First-principles data

When Pt$_{3}$Ru in Cmmm is calculated with DFT-r2SCAN (remark: without LO-TO splitting), the highest Γ-point phonon frequency is 203 cm^-1.
When In$_{3}$B$_{2}$P$_{3}$As$_{2}$ in Imm2 is calculated with MACE-MPA-0 (machine-learned potential) (remark: without LO-TO splitting), the highest Γ-point phonon frequency is 458 cm^-1.
We ran MACE-MPA-0 (machine-learned potential) on NaLiZnSe2 in P3m1 (remark: without LO-TO splitting) and found that its highest Γ-point phonon frequency is 375 cm^-1.
We ran DFT-PBEsol on Mo$_{3}$NbC$_{2}$N$_{2}$ in P$\bar{3}$m1 (remark: without LO-TO splitting) and found that its highest Γ-point phonon frequency is 711 cm^-1.
When SiBr$_{3}$ in R$\bar{3}$ (P = 1 GPa) is calculated with HSE06+D3 (remark: without LO-TO splitting), the highest Γ-point phonon frequency is 565 cm^-1.
We ran non-SCC DFTB (tight binding) on w-BN in P63mc (+3.38% shear strain between [1-100] and [11-20]) (remark: without LO-TO splitting) and found that its highest Γ-point phonon frequency is 975 cm^-1. In experiments on unstrained BN (hexagonal, P63/mmc), the highest zone-centre phonon is 1370 cm⁻¹ (Lorentz oscillator parameters from literature infrared data).
We ran DFT-PBEsol on AuBa$_{2}$Sb in Fm$\bar{3}$m (remark: without LO-TO splitting) and found that its highest Γ-point phonon frequency is 103 cm^-1.
We ran DFT-r2SCAN on AgKF$_{2}$ in P6$_{3}$/mmc (remark: without LO-TO splitting) and found that its highest Γ-point phonon frequency is 350 cm^-1.
We ran DFT-PBEsol on D022 VNi3 in I4/mmm (-1.5% biaxial strain in the (001) plane) (remark: without LO-TO splitting) and found that its highest Γ-point phonon frequency is 296 cm^-1.
When ZnCd$_{4}$STe$_{4}$ in R3m (-1.5% equibiaxial strain in (11$\bar{2}$0)) is calculated with DFT-r2SCAN (remark: without LO-TO splitting), the highest Γ-point phonon frequency is 276 cm^-1.
When Sr$_{3}$SeTe$_{2}$ in Immm is calculated with PET-OMat-S (machine-learned potential) (remark: without LO-TO splitting), the highest Γ-point phonon frequency is 132 cm^-1.
We ran SevenNet-l3i5 (machine-learned potential) on InGa3AlP5 in R3m (remark: without LO-TO splitting) and found that its highest Γ-point phonon frequency is 398 cm^-1.